{"compound": "NbPtAl2", "space_group": "#123", "system": "+0.75% uniaxial strain along [001]", "method": "HISS", "cell volume per atom [Å3/atom]": 15.4}
{"compound": "α-MgH2", "space_group": "#136", "experiment": "volume = 10.27 Å³/atom (diffraction)", "method": "TM", "cell volume per atom [Å3/atom]": 9.7}
{"compound": "Ta5NbCd3Ag", "space_group": "#38", "method": "PBEsol", "cell volume per atom [Å3/atom]": 18.3}
{"compound": "Ga4AlP4As", "space_group": "#119", "method": "HSE06", "calculated minimum vertical band gap [eV]": 2.111, "hole effective mass (harmonic mean over directions) [m_0]": 0.260}
{"compound": "Ga3P2As", "space_group": "#115", "method": "AM05", "calculated electronic band gap [eV]": 1.30}
{"compound": "Ag2GeS2Te", "space_group": "Cmc21", "system": "+4.5% shear strain between [010] and [001]", "method": "HISS", "calculated electronic band gap [eV]": 1.93}
{"compound": "SrGa2Se2Te2", "space_group": "#66", "method": "PBEsol", "heat of formation [eV per atom]": -0.87}
{"compound": "Ir2Cd3", "space_group": "#164", "method": "HSE06", "density of states within about 0.2 eV of the Fermi energy [states/eV per atom]": 0.379, "polycrystalline shear modulus in the Voigt-Reuss-Hill approximation [GPa]": 37.75, "aggregate Young's modulus Y (VRH) [GPa]": 102.9, "c11 [GPa]": 179.5, "c12 [GPa]": 120.2, "c13 [GPa]": 62.26}
{"compound": "Al2Pt", "space_group": "#140", "experiment": "Al2Pt (Fm-3m): volume = 17.20 Å³/atom (diffraction)", "method": "HSE06", "cell volume per atom [Å3/atom]": 16.1}
{"compound": "LaCu2Al", "space_group": "#166", "method": "r2SCAN", "lowest zone-center optical phonon frequency (negative if imaginary) [cm^-1]": 96.76}
{"compound": "W2SO5", "space_group": "#99", "system": "+1.5% biaxial strain in the (110) plane, other dimensions held", "method": "r2SCAN", "remark": "doubtful: two programs disagree under PBEsol", "lowest zone-center optical phonon frequency (negative if imaginary) [cm^-1]": -121.8}
{"compound": "Al2CO", "space_group": "#166", "method": "WC", "cell volume per atom [Å3/atom]": 10.0}
{"compound": "Y2Zr2GeSi", "space_group": "#99", "method": "SOGGA11", "density of states within about 0.2 eV of the Fermi energy [states/eV per atom]": 0.739}
{"compound": "SrMg2Sb2", "space_group": "P-3m1", "experiment": "density = 4.2 g/cm³ (Al2CaSi2 type, X-ray density), a = 4.7, c = 7.83 Å (Al2CaSi2 type, X-ray diffraction)", "method": "r2SCAN", "density [g/cm3]": 4.146, "mean NN distance [Å]": 2.978, "lattice constant a [Å]": 4.725, "c-axis lattice parameter [Å]": 7.869, "Sb-site bond length averaged over the 4 nearest neighbours [Å]": 2.880}
{"compound": "Ti4Te3Se", "space_group": "#5", "method": "LAK", "remark": "doubtful: it includes the strain energy of another functional's geometry", "heat of formation [eV per atom]": -0.61}
{"compound": "ZnTiN2", "space_group": "#122", "method": "SCAN+rVV10", "hole effective mass (harmonic mean over directions) [m_0]": 0.956}